{"formula": "ScSbCr2O6", "sg": "R3", "xc": "PBEsol+DMFT", "remark": "not the ground state", "computed band gap [eV]": 2.12}
{"formula": "Ag3SO4F", "sg": "P-43m", "case": "at 4 GPa", "xc": "DFT-PBEsol", "volume [Å³ per atom]": 13.0}
{"formula": "2H-SnS2", "sg": "P-3m1", "case": "+1.5% [11-20]/[1-100] shear strain", "xc": "HSE06+D3(BJ)", "computed band gap [eV]": 2.26, "lab value": "unstrained SnS2 (P-3m1): band gap = 2.14 eV (300 K, optical absorption)"}
{"formula": "CaLa3", "sg": "P-6m2", "xc": "DFT-r2SCAN", "remark": "doubtful", "mean Fermi velocity [10⁵ m/s]": 1.901}
{"formula": "ordered Rb2S0.5Se0.5", "sg": "P4/mmm", "case": "(001) biaxial strain, ε = -1%", "xc": "PET-MAD-S 1.6+D3(BJ) (machine-learned potential)", "remark": "without LO-TO splitting", "highest zone-center phonon frequency [cm⁻¹]": 172}
{"formula": "ordered GaTe0.5S0.5", "sg": "R3m", "case": "at 2 GPa", "xc": "HSE06+D3(BJ)", "computed smallest direct gap [eV]": 1.148}
{"formula": "SrPdCl6", "sg": "R-3m", "xc": "SOGGA11-X", "computed band gap [eV]": 3.81}
{"formula": "Sc2Co", "sg": "I4/mcm", "xc": "SCAN+rVV10", "density of states within about 0.4 eV of the Fermi level [states/eV per atom]": 1.071}